* MgTiPdIn in F-43m, on the lattice of MgScPdIn: DFT (r2SCAN) density of states N(E) averaged over approximately EF ± 0.2 eV 0.549 states/eV per atom, Fermi velocity averaged over the Fermi surface 3.867 10⁵ m/s, direction-averaged ωp 3.869 eV, ρ × λ (directional average) 14.89 10⁻¹⁶ Ω m²
* CrGa2S4 in P-3m1, #164: r²SCAN+rVV10 unit cell dimension a 3.667 Å, cell length c 12.15 Å, volumetric mass density 3.753 g/cc, mean nearest-neighbour (NN) spacing 2.296 Å; vs lab value: CrGa2S4 (spinel, Fd-3m): density 4.31 g/cm³ (X-ray density)
* PbSn in R-3m, #166, ε_[1-100] = -3%, uniaxial: DFT (r2SCAN) volume per atom 38 A^3/atom
* CsH4N2Rb in Pm, #6, under biaxial strain of +3% in the (001) plane, other dimensions fixed: DD-r²SCANH computed minimum vertical band gap 5.207 eV
* CGeV2 in P6_3/mmc, #194: DFT (r2SCAN) 300 K lattice-scattering resistivity in the basal plane 28.52 μΩ-cm, phonon contribution to the c-axis resistivity at 300 K 31.08 μΩ-cm, electron-phonon coupling constant λ 0.487, electron mean free path (EMFP) at 300 K 4.544 nm; vs lab value: resistivity 36 μΩ cm (300 K), resistivity 21 μΩ cm (295 K)
* SrAgSn3 in I4mm: vdW-DF density of states N(E) averaged over approximately EF ± 0.2 eV 0.368 states/eV per atom
* Ba5PbSr2Ta4O18 in P-6: hybrid DFT (HSE06) volumetric mass density 7.003 g/cc, mean nearest-neighbour (NN) spacing 2.128 Å, unit cell dimension a 6.067 Å, cell length c 15.48 Å, mean interatomic distance between barium and its 6 nearest neighbouring atoms 2.773 Å, mean interatomic distance between lead and its 6 nearest neighbouring atoms 2.816 Å
* ordered Ir3Si0.5Ge0.5 in I-42m, #121: DFT (PBEsol) density of states N(E) averaged over approximately EF ± 0.4 eV 0.603 states/eV per atom, shear modulus (VRH average) 126.2 GPa, Hill Young's modulus EH 334.8 GPa, highest zone-center phonon frequency of the computed cell 417.7 cm-1, mixing enthalpy with respect to I4/mcm Ir3Si and I4/mcm Ir3Ge 2.667 meV per atom, Poisson's ratio from the Hill-averaged bulk and shear moduli 0.327
* TiZnIr2 in P4/mmm: DFT (PBEsol) (remark: doubtful: the cell and its end members may not have kept one structure) mixing enthalpy with respect to Pm-3m TiIr3 and Pm-3m TiZn3 -90.66 meV per atom
* Cd3Hg3S2Se4 in P1, #1: DFT (r2SCAN) (remark: doubtful: the gap is so narrow that the bands may be inverted) conduction-band effective mass 0.03 m_e
* Hf3P4Sc in P3m1, #156: SevenNet-l3i5 (machine-learned potential) shear modulus (VRH average) 59.94 GPa, Hill Young's modulus EH 156.3 GPa, elastic stiffness coefficient c11 193.2 GPa, elastic stiffness coefficient c12 85.46 GPa, elastic stiffness coefficient c13 109.0 GPa, elastic stiffness coefficient c33 210.2 GPa
* MoIr2 in Cmcm: DFT (r2SCAN) formation energy from the elements -0.3 eV per atom
* Cu4SSeTe2 in P3m1, +2% biaxial strain in the (10-10) plane: MACE-MPA-0 (machine-learned potential) minimum optical phonon frequency ω_min at the Γ point (imaginary modes negative) 33.23 cm-1
* GeN2OSi in Cm, #8: DFT (r2SCAN) volume per atom 13 A^3/atom
* Pt7Zn in Fm-3m, #225: DFT (r2SCAN) minimum optical phonon frequency ω_min at the Γ point (imaginary modes negative) 73.04 cm-1, electron-phonon coupling constant λ 0.481, electron mean free path (EMFP) at 300 K 6.110 nm
* Na2Sb2Th in P-3m1, #164: PBEsol+D4+SOC (remark: doubtful) directionally averaged hole effective mass (harmonic mean) 0.349 m_e
* Zn2SiO4 in Pbam: DFT (r2SCAN) volume per atom 9 A^3/atom; vs lab value: Zn2SiO4 (R-3): volume 12.52 Å³/atom (diffraction)
* CoPd3 in P4/mmm, #123, -2% (001) biaxial strain: SOGGA net magnetization 0.7 μB per atom; vs lab value: unstrained CoPd3 (alloy, Fm-3m): saturation moment per atom 0.85 μB (magnetic induction)
* OSe3Sr4 in P4/mmm, #123: GW (G₀W₀@HSE06) computed minimum vertical band gap 3.616 eV
* H6RuSrZn in R3m, #160: WC volume per atom 10 A^3/atom
* Br4CsIn3 in Cmmm, #65: DD-RSH-CAM computed band gap 3.0 eV
* Mg2O3V in C2/m, #12: CHGNet 0.3.0 (machine-learned potential) (remark: doubtful) bulk modulus K 80 GPa
* SrScPt2Zn in F222: hybrid DFT (HSE06) computed band gap 0.0 eV
* Al3MoSc4 in I4/mmm, #139: DFT (r2SCAN) formation energy from the elements -0.4 eV per atom
* Ga4NAs2P in I-42m: DFT (r2SCAN) volumetric mass density 5.247 g/cc, mean nearest-neighbour (NN) spacing 2.162 Å, unit cell dimension a 5.328 Å, cell length c 10.56 Å, ⟨d⟩ from the P site to its 4 NNs 2.424 Å
* LiCu2BiS4 in I-42m: DFT (r2SCAN) volume per atom 21 A^3/atom
* MnNi4Pt in Cmmm, #65: PBEsol+DMFT computed band gap 0.0 eV
* SSe2Te2Zn5 in I4mm, #107: LDA+SOC volume per atom 20 A^3/atom
* AgCu2Ni3O6 in C2/m, #12: DFT (PBEsol) volumetric mass density 7.266 g/cc, mean nearest-neighbour (NN) spacing 1.990 Å, unit cell dimension a 5.136 Å, cell length b 8.576 Å, cell length c 5.624 Å, interaxial angle β in the conventional cell 110.7 °
* Al2Cu2HfZn2Zr in P-4m2, #115: DFT (PBEsol) elastic stiffness coefficient c33 165.2 GPa, elastic stiffness coefficient c44 51.91 GPa, Poisson's ratio from the Hill-averaged bulk and shear moduli 0.357, vL (polycrystal) 4.793 km/s, aggregate shear-wave velocity VS 2.260 km/s, θD from the mean sound velocity 305.6 K
* Ge5Sn in P3m1, #156, pressure: 1.5 GPa: DFT (LDA) volume per atom 23 A^3/atom
* Al2InN6Sc3 in P3m1, #156: PET-OMAD-S (machine-learned potential) volume per atom 10 A^3/atom